Calculated properties

Compound & Symmetry & System & Method & Remark & Result & experiment \\
\hline
Ti₂Ni & Fd-3m & platinum dopant on a nickel site (Pt_{Ni}), 1 out of 8 & SevenNet-0 (machine-learned potential) & - & substitution energy -1.33 eV & - \\
Cr3Si & Pm-3n & Pd substituting for Cr, 1 in 24 & SOGGA & doubtful: it includes the strain energy of another functional's geometry & substitution energy 1.61 eV & - \\
SrLaNiO₄ (100) & I4mm & d_slab = 9.5 Å & MACE-MPA-0 (machine-learned potential) & - & surface energy 1.09 J/m² & - \\
InClBr₂ & P1 & tellurium dopant on a chlorine site (Te_{Cl}) (site 2 of 2), 1 out of 8 & r2SCAN+D4 & doubtful: it includes the strain energy of another functional's geometry & substitution energy 2.49 eV & - \\
ScPtIn₂ & Cmcm & - & HSEsol & - & calculated band gap 0.00 eV & - \\
Pt₄Ni & C2/m & - & SOGGA & doubtful: the average over energy may be far from the value at the Fermi level itself, and can even change the other way & density of states within about 0.4 eV of the Fermi level 1.463 states/eV per atom & - \\
lithium hexatitanate & C2/m & indium dopant on a titanium site (In_{Ti}) (site 2 of 3), 1 out of 12 & r²SCAN & - & calculated widest gap near the Fermi level 2.387 eV; calculated gap between filled and empty levels 0.857 eV & undoped Li2Ti6O13 (C2/m): band gap = 3.52 eV (powder) \\
RbCrSe₂ (11-20) & P-3m1 & d_slab = 3.8 Å & mBEEF & - & largest spin moment on one atom 3.256 μB & - \\
Heusler GdPd₂In (110) & - & d_slab = 9.5 Å & HSE06 & - & density of states within about 0.2 eV of the Fermi level 0.445 states/eV per atom; spin polarisation near the Fermi level -0.45 %; largest spin moment on one atom 7.105 μB & - \\
Ag₄TeO₄S & P2₁3 & tin dopant on a sulfur site (Sn_{S}), 1 out of 4 & HSE06 & - & calculated widest gap near the Fermi level 1.101 eV; calculated gap between filled and empty levels 0.000 eV & - \\
Co2Ni3Ru & P4/mmm & - & PBEsol+DMFT & - & largest lasting moment of a d shell in the paramagnet 1.073 μB; largest instantaneous moment of a d shell 1.673 μB; mass enhancement of the quasiparticles 2.434 & - \\
Zr₃Ta₃Al₂C₄ & P3m1 & neutral aluminum antisite on the tantalum site (Al_{Ta}) (site 2 of 3), supercell size: 36 atoms & r²SCAN & - & density of states within about 0.4 eV of the Fermi level 0.312 states/eV per atom & - \\
SnPb₃Se₂Te₂ & Imm2 & - & HSE06 & - & median energy of the optical transitions 2.431 eV & - \\
InGa₂PSb₂ (010) & Cm & d_slab = 4.2 Å & HSE06 & - & mean distance to the nearest neighbour 2.452 Å; distance between the film's outermost nuclei 3.000 Å; shortest distance between two atoms 2.295 Å & - \\
FrScSe2 & P63/mmc & (11-20) surface, 6.0 Å film & HSE06 & - & electron affinity 2.00 eV & - \\
MgPb6S7 & C2/m & (001) surface, 9.1 Å film & LDA & - & electron affinity 3.71 eV & - \\